First-principles data

| crystal | space group | system | method | remark | result | experiment |
|---|---|---|---|---|---|---|
| hafnium vanadium oxide (HfVO3) | Cmcm | - | r2SCAN+U | - | formation energy -3.18 eV/atom | - |
| Tl2SiF6 | P6_3mc | - | r2SCAN+rVV10 | - | density 6.62 g/cm³; energy above competing phases -53 meV/atom; cohesive energy 4.51 eV/atom | Tl2SiF6 (Fm-3m): density = 5.72 g/cm³ |
| (112)-oriented ordered Hf0.75Ti0.25O2 surface | I-42m | - | r²SCAN | - | surface energy 1.47 J/m2 | - |
| Lu2O2Te | P-3m1 | - | r²SCAN | - | formation energy -3.08 eV/atom | - |
| ordered NiIn0.5Ga0.5 | Pmm2 | compare: mixture | LDA against the same mixture relaxed again | - | energy in LDA above the mixture of its competing phases 59 meV per atom | - |
| CsHgScTeSe2 | Cmcm | - | HSEsol | - | calculated least direct gap 1.81 eV; calculated band gap with spin-orbit coupling 1.56 eV; density 5.84 g/cm³; energy above competing phases 92 meV/atom | - |
| lithium magnesium selenide (Li2MgSe2) | P-3m1 | - | r2SCAN+rVV10 | - | net magnetic moment 0.00 μB/atom | - |
| NiGa2O4 | Imma | - | r2SCAN+U | without scattering by spins | lattice thermal conductivity along a at 300 K by the Boltzmann equation in r2SCAN+U 35.77 W/(m K); lattice thermal conductivity along b at 300 K by the Boltzmann equation in r2SCAN+U 35.39 W/(m K); lattice thermal conductivity along c at 300 K by the Boltzmann equation in r2SCAN+U 36.80 W/(m K); lattice thermal conductivity in its best direction at 300 K by the Boltzmann equation in r2SCAN+U 36.80 W/(m K); mean lattice thermal conductivity with one isotope of each element at 300 K by the Boltzmann equation in r2SCAN+U 36.56 W/(m K) | NiGa2O4 (alloy, Fd-3m): thermal conductivity = 4 W/(m K) (film, 40 nm, 295 K, time-domain thermoreflectance), thermal conductivity = 9 W/(m K) (film, 50 nm, 295 K, time-domain thermoreflectance) |